Calculated properties

* ZrPtP2Cl2 in P2/m: optB88-vdW (remark: doubtful) near-Fermi-level density of states (DOS, window half-width ≈ 0.2 eV) 0.287 states/eV per atom
* In3GaTe4 in I422, -1.5% biaxial strain in the (110) plane: r²SCAN V/N 32 Å^3/atom
* NiAgCu₂ in #160, [0001] axis strained uniaxially by +1%: PBE lattice constant a 2.668 Å, lattice parameter c 25.91 Å, crystallographic density Dx 9.160 g/cm³, mean NN distance 2.564 Å, minimum first-shell coordination distance d_min of Ag 2.668 Å, longest Ag bond length in the first coordination shell 2.793 Å
* 3R-WS₂, [112̄0] axis strained uniaxially by -1.6%: HSE06@PBE calculated electronic band gap 1.4 eV; vs measured: unstrained WS2 (3R, R3m): optical gap = 2.07 eV
* RuPtIr₂Si₈ in #10, pressure: 2.5 GPa: PBE near-Fermi-level density of states (DOS, window half-width ≈ 0.4 eV) 0.356 states/eV per atom
* CoTe₂ in #194: LAK (remark: doubtful: it includes the strain energy of another functional's geometry) E_f 0.2 eV per atom; vs measured: CoTe2 (Pnnm): formation enthalpy = -19.5 kcal/mol, or -0.282 eV/atom (measured at 603-723 K, corrected to 298 K with estimated heat capacity change, emf cell)
* ordered Ga₀.₅Al₀.₅P in #160, under biaxial strain of -0.75% in the (112̄0) plane: PBEsol lattice constant a 3.841 Å, lattice parameter c 18.76 Å, crystallographic density Dx 3.279 g/cm³, mean NN distance 2.350 Å, minimum first-shell coordination distance d_min of Ga 2.350 Å, longest Ga bond length in the first coordination shell 2.358 Å
* Fe₆ZnSn in #10: WC net magnetic moment μ 1.8 μB per atom
* Sb2As2Se3Te3 in Pm, -2.4% uniaxial strain along [100]: HSE06@PBE (remark: doubtful: the step to a band edge, which was taken from another method's bands, may not hold here) calculated electronic band gap 0.5 eV
* CuAlCr4S8 in F-43m: PBEsol largest single-site spin moment (m_max) 3.041 Bohr magnetons; vs measured: ordered moment = 2.2 μB (for Cr, 2 K, powder neutron diffraction)
* Sb₂SeTe₂ in #160, +1% strain along [11̄00], no Poisson relaxation: PBE+D3(BJ) strain energy 0.743 meV per atom, axial stress under uniaxial loading (tensile positive) 0.827 GPa
* ordered Sn₀.₅Ge₀.₅C₃ in #111: LDA calculated electronic band gap 0.7 eV
* InAl₂As₃ in #156: GW (G0W0 from LDA) calculated electronic band gap 1.2 eV
* Ga3AlO6 in Cm, -2% uniaxial strain along [010]: PBEsol longest Al bond length in the first coordination shell 1.997 Å, mean transverse strain ε_trans 0.513 %
* Hf2TiSiO8 in I-4m2: HSE03 calculated lowest direct bandgap 5.268 eV
* ordered Cd₀.₂Zn₀.₈Te in #119: r²SCAN calculated lowest direct bandgap 1.444 eV
* Sn₂TiGeS₄Se₄ in #5: PBEsol V/N 27 Å^3/atom
* ordered In₀.₅Ga₀.₅Se, free-standing 2D crystal, biaxial strain ε∥ = -0.75%: rev-vdW-DF2 (remark: doubtful) IP 6.2 eV
* C40 CrSi₂: PBE V/N 12 Å^3/atom; vs measured: volume = 12.02 Å³/atom (diffraction)
* Ta₂O₅ in #65, under biaxial strain of +1.6% in the (001) plane: PBE calculated electronic band gap 2.2 eV; vs measured: Ta2O5 (phase not stated): band gap = 4.0 eV (n-type)
* FeNiSi₂O₆ in #15: PBE+U net magnetic moment μ 0.6 μB per atom
* γ-Nb₄N₃, under biaxial strain of -2.4% in the (001) plane: PET-OMat-S (machine-learned potential) strain energy 30.25 meV per atom, mean biaxial stress (tension positive) -17.39 GPa
* YAlN₂ in #156, same cell size and shape as InAlN₂: PBEsol calculated lowest direct bandgap 2.343 eV
* Ga3AlN4 in Pm, -1% biaxial strain in the (001) plane: HSE06@PBE calculated electronic band gap 3.8 eV; vs measured: Al0.25Ga0.75N (alloy): optical gap = 4.2 eV (film, nanostructure, 10 K, approximate absorption edge, waveguide layer in GaN quantum dot heterostructure, photoluminescence excitation)
* epsilon-Cu₃Sn in #59: PBE V/N 15 Å^3/atom; vs measured: volume = 14.05 Å³/atom (diffraction)
* PbZnNCl in P3m1: rev-vdW-DF2 hole effective mass (harmonic mean over directions) 1.153 m_0
* LaLuAl₂O₆ in #155: r²SCAN effective mass of electrons 1.48 m_0
* YTaO4 in P21/c: PBE crystallographic density Dx 7.249 g/cm³, mean NN distance 2.011 Å, lattice constant a 7.610 Å, unit-cell edge length b 5.348 Å, lattice parameter c 7.601 Å, β (conventional cell) 98.59 °; vs measured: YTaO4 (phase not stated): density = 7.5 g/cm³ (Nb-activated phosphor)
* Hf₂Zr₂C₃N in #166: PBEsol V/N 12 Å^3/atom
* MnVP₂ in #164: MACE-MPA-0 (machine-learned potential) V/N 13 Å^3/atom
* D022 NbAl3 in I4/mmm: r²SCAN lowest ω_opt(Γ) (< 0 if imaginary) 175.1 1/cm
* InGaAl₂S₆ in #164: LDA V/N 19 Å^3/atom